SrPbZn2O2S2 (space group P3m1) by rev-vdW-DF2 (remark: doubtful) -> mh* (harmonic average over directions) 1.423 m₀
Ga3BP4 (space group R3m), +2% uniaxial strain along [0001] by LDA -> theoretical Eg (direct) 0.885 eV
rhombohedral NbWC2 (space group R3m) by HSE06 -> mean atomic volume 10.7 Å3/atom
La2IrRh (space group Fm-3m) by PBEsol -> electronic DOS in a window of about ±0.2 eV centered on the Fermi energy 0.528 states/eV per atom, polycrystalline shear modulus in the Voigt-Reuss-Hill approximation 14.50 GPa, isotropic Young's modulus in the Voigt–Reuss–Hill (VRH) scheme 41.61 GPa, c11 123.8 GPa, c12 97.59 GPa, c44 15.50 GPa
rhombohedral TiPbLa2O6 (space group R-3) by HSE06 -> theoretical band gap 3.18 eV
orthorhombic Fe3Ru3Ti2HfGe3 (space group Imm2) by HSE06 -> mean atomic volume 13.2 Å3/atom
tetragonal Rh2LaB2N (space group I4/mmm) by PBEsol+DMFT -> maximum dynamically screened moment of a d shell in the paramagnetic state 0.017 μ_B, instantaneous d-shell moment (maximum over sites) 1.226 μ_B, quasiparticle mass enhancement 1.031
hexagonal gallium(II) sulfide, +3% [11-20] uniaxial strain by SevenNet-0+D3(BJ) (machine-learned potential) -> mean atomic volume 21.5 Å3/atom [experimental value: unstrained GaS (P63/mmc): volume 21.57 Å³/atom (diffraction)]